DFT-PBE run on AlBN2 (space group R3m), Si_N defect (site 4 of 4), 1 in 16 (remark: doubtful) finished: theoretical widest gap near the Fermi level = 0.551 eV
RPBE run on ordered Sn0.0625Si0.4375Ge0.5 (space group F-43m) finished: electron effective mass = 0.29 m_e
PBE+D3(BJ) run on ordered Ge0.5Si0.5O2 (100) surface (space group Pmn21), 4.2 Å film finished: electron affinity = 6.90 eV
DFT-PBE run on TaNb2N3 (010) surface (space group Cm), 7.3 Å film (remark: doubtful: it includes the strain energy of another functional's geometry) finished: surface energy = 3.02 J/m2
DFT-r2SCAN run on TaNbO5 (space group Pmc21) finished: volume = 17.3 Å³/atom
DFT-PBEsol run on BaCd2Sb2, (10-11) film, about 7 Å thick (on the ordered crystal's own axes), with Eu for the outermost Ba finished: mean distance to the nearest neighbour = 2.942 Å, height between the outermost atoms = 4.213 Å, distance from a replaced site to the nearest atom of the rest of the film = 3.290 Å
PET-OMat-S+D3(BJ) (machine-learned potential) run on Bi2Se3 (bismuth triselenide) (space group C2/m) finished: volume = 28.4 Å³/atom [experiment: Bi2Se3 (R-3m): volume = 28.38 Å³/atom (diffraction)]
DFT-r2SCAN run on hcp Y (space group P63/mmc), (11-20) surface, 7.2 Å film (remark: doubtful: it includes the strain energy of another functional's geometry) finished: surface energy = 1.03 J/m2
PET-OMat-S (machine-learned potential) run on Al4As3P (space group Cm) finished: volume = 22.8 Å³/atom
DFT-PBEsol run on Zr2Ta3 (space group R-3m), neutral Zr vacancy, 35-atom cell, Zr-rich finished: formation energy = 0.45 eV
DFT-PBEsol run on InAlAsSb (11-20) surface (space group R3m), 8.7 Å film finished: theoretical smallest direct gap = 1.002 eV
DFT-PBEsol run on InGa5P3Sb3 (space group Pm) finished: formation energy = -0.19 eV/atom